First-principles data

Q: What does DFT (PBE) give for TaScO4 in #115?
A: The energy of formation is -3.03 eV/atom.

Task: estimate the DFT (PBEsol) result for CaCsI2Br in #47 (biaxially strained by +2% in the (001) plane).
Answer: volume 42.0 Å³/atom

Task: estimate the MACE-MPA-0 (machine-learned potential) result for Zr3SrBa2O9 in #25.
Answer: lowest optical phonon at the zone centre (negative if imaginary) 51.44 cm⁻¹

Q: What does DFT (PBE) give for NbTaO5 in #26 (remark: doubtful)?
A: The hole mass (harmonic mean over directions) is 5.164 m_e.

When Co (Fm-3m) is measured, the bulk modulus is 187 GPa (fcc).
Q: What does EAM (force field) give for fcc Co?
A: The bulk modulus is 176 GPa.

Task: estimate the SevenNet-l3i5 (machine-learned potential) result for a sheet of WSe2.
Answer: lowest optical phonon at the zone centre (negative if imaginary) 128.4 cm⁻¹

Experiment gives Cu3Se2 (P-421m) a volume of 17.54 Å³/atom (diffraction).
Q: What does WC give for Cu3Se2 in #99?
A: The volume is 16.3 Å³/atom.

Task: estimate the r2SCAN meta-GGA result for Ba3ZrHf2O9 in P4/mmm.
Answer: energy of formation -3.64 eV/atom

Task: estimate the DFT (PBEsol) result for Ta2AgLiO6 in #155 (biaxially strained by +1.5% in the (0001) plane).
Answer: strain normal to the (0001) plane -1.332 %

Q: What does PET-OMat-S (machine-learned potential) give for VTaS2Se2 in #156 (remark: doubtful: it includes the strain energy of another functional's geometry)?
A: The energy of formation is -0.83 eV/atom.

Q: What does GFN1-xTB (tight binding) give for Al3GaInP5 in #44 (biaxially strained by +1.2% in the (010) plane)?
A: The energy relative to the unstrained cell is 2.717 meV/atom and the mean in-plane stress, positive in tension is 1.600 GPa.

Task: estimate the r2SCAN meta-GGA result for Mo3ZrC2N2 in #164 (biaxially strained by +1% in the (11-20) plane).
Answer: strain normal to the (11-20) plane -0.762 %

Q: What does vdW-DF-cx give for PbZnSe2 in #99 (external pressure of 2 GPa)?
A: The calculated band gap is 0.00 eV.

Q: What does PET-OMat-S (machine-learned potential) give for GaAl4Sb5 in R3m?
A: The elastic constant C44 is 25.04 GPa, the Poisson's ratio (Hill average) is 0.257, the Vickers hardness (empirical estimate) is 4.242 GPa, the longitudinal speed of sound in a polycrystal is 4.456 km/s, the transverse speed of sound in a polycrystal is 2.549 km/s and the elastic Debye temperature is 270.8 K.

Q: What does DFT (PBEsol) give for cubic SrF2 (biaxially strained by -0.8% in the (110) plane) (remark: doubtful)?
A: The hole mass (harmonic mean over directions) is 2.086 m_e.

Task: estimate the r2SCAN meta-GGA result for PbHgO3 in #155 ((0001) plane strained biaxially by +2%, remaining dimensions unchanged) (remark: doubtful).
Answer: density of states within about 0.2 eV of the Fermi level 0.096 states/eV per atom

Q: What does DFT-LDA give for Sn2NbScF6 in #38 (remark: doubtful: it includes the strain energy of another functional's geometry)?
A: The energy of formation is -2.43 eV/atom.

Task: estimate the GFN1-xTB (tight binding) result for Ga5AlN6 in P3m1.
Answer: volume 12.9 Å³/atom

Q: What does PBE+U give for Fe5SbO8 in #5?
A: The largest spin moment on one atom is 4.280 μB.

In experiments on unstrained HfPbO3 (Pbam), the volume is 14.10 Å³/atom (100 K, diffraction).
Task: estimate the DFT (PBEsol) result for HfPbO3 in #38 (biaxially strained by -1.2% in the (100) plane).
Answer: volume 13.9 Å³/atom

Task: estimate the GLLB-SC result for PbCdO2 in #99.
Answer: calculated band gap 2.94 eV

Task: estimate the MACE-MPA-0 (machine-learned potential) result for NiFeC2O6 in #148 (remark: not the ground state).
Answer: shear modulus (Hill average) 49.02 GPa, Young's modulus (Hill average) 128.6 GPa, elastic constant C11 230.8 GPa, elastic constant C12 97.72 GPa, elastic constant C13 65.69 GPa and elastic constant C33 144.9 GPa

Q: What does DFT (PBE) give for In2Ni4MnLu in #166?
A: The net moment is 0.53 μB/atom.

Q: What does HSE06@PBE give for Mg4SrBaSb4 in #164?
A: The calculated smallest direct gap is 2.025 eV.